| Formula | Symmetry | System | Method | Remark | Calculated Eg^dir [eV] | experiment |
|---|---|---|---|---|---|---|
| ScPb2NbO6 | Pmm2 | +0.8% uniaxial strain along [010] | r2SCAN meta-GGA | - | 2.768 | unstrained ScPb2NbO6 (alloy, Pm-3m): band gap 3.2 eV (optical absorption edge) |
| AlInS3 | Cm, no. 8 | uniaxial strain ε = -3% along [010] | revPBE+D3(BJ) | - | 1.625 | - |
| Zn4S3Se | Pm, no. 6 | uniaxial strain ε = -0.75% along [001] | HSE06@PBE | - | 2.952 | - |
| BiAg2AsS4 | C2/m, no. 12 | - | PBEsol+D3 | doubtful: the gap is so narrow that the bands may be crossed or inverted | 0.515 | - |
| AlGaInSb3 | Pmm2, no. 25 | - | DFT (PBEsol) | - | 0.154 | - |
| SnZr2SiO8 | I-4m2, no. 119 | biaxially strained by +2% in the (001) plane, cell otherwise fixed | MS2 | - | 3.416 | - |
| KCaCO3F | P-6m2 | -3.6% biaxial strain in the (0001) plane | GW (G0W0 from PBE) | - | 6.978 | - |
| Li2TaNbO6 | R-3 | +1% uniaxial strain along [11-20], other dimensions held | HSE06@PBE | - | 4.890 | - |
| LAO (LaAlO3) | P3m1, no. 156 | - | DFT (PBE) | - | 2.708 | LaAlO3 (R-3c): band gap 5.6 eV (single crystal, optical measurement) |
| SnSi5 | P3m1 | +1.2% shear strain between [0001] and [11-20] | HSE06 hybrid DFT | - | 1.040 | - |
| cubic SrTiO3 | Pm-3m | - | PBE0 | - | 4.410 | smallest direct gap 3.75 eV (perovskite, ellipsometry) |
| h-boron nitride | P63/mmc, no. 194 | biaxially strained by -1.5% in the (0001) plane, cell otherwise fixed | GW (G0W0 from PBE) | - | 5.162 | BN (hexagonal (layered), P63/mmc): smallest direct gap 6.42 eV (film, 300 K, photocurrent excitation spectroscopy) |
| rutile TiO2 | P42/mnm | +1.5% biaxial strain in the (001) plane, other dimensions held | PBE0 | - | 4.011 | unstrained TiO2 (rutile, P42/mnm): smallest direct gap 3.2 eV |
| zircon-type ScPO4 | I41/amd | -1% biaxial strain in the (001) plane | LAK | - | 5.572 | - |
| Zn3Ba2As2O2 | I4/mmm, no. 139 | - | LAK | - | 0.918 | - |
| SrPbZr2O6 | Pmm2 | - | DFT (PBE) | - | 3.592 | - |
| Cs2Ge2Br3I3 | Cm, no. 8 | biaxial ε∥ = -1.2%, (001) plane | GLLB-SC | - | 0.736 | - |
| SnSi2O6 | C222, no. 21 | biaxially strained by +3% in the (100) plane, cell otherwise fixed | HSE06@PBE | - | 4.611 | - |
| SnCdO2 | P4mm, no. 99 | - | HSE06@PBE | doubtful: the step to a band edge, which was taken from another method's bands, may not hold here | 1.403 | - |
| zinc-blende GaP | F-43m | - | PBE0 | - | 3.519 | smallest direct gap 2.9 eV (extrapolated to 0 K, photoconductivity) |
| sulphur (S) | P3221, no. 154 | external pressure of 3 GPa | revPBE+D3 | - | 1.487 | - |
| germanium monoselenide (GeSe) | Fm-3m, no. 225 | at the lattice parameters of SnSe | DFT (PBEsol) | - | 0.279 | unstrained GeSe (Pnma): smallest direct gap 1.15 eV (single crystal, room-temperature absorption) |
| Ga4PAs3 | Amm2, no. 38 | biaxial ε∥ = -1.5%, (001) plane | PBE0@PBE | - | 2.334 | Ga4PAs3 (alloy, F-43m): band gap 1.72 eV (film, photoluminescence) |
| Li2HCl | R-3m, no. 166 | uniaxial strain ε = +3% along [1-100] | PBE0@PBE | - | 5.637 | - |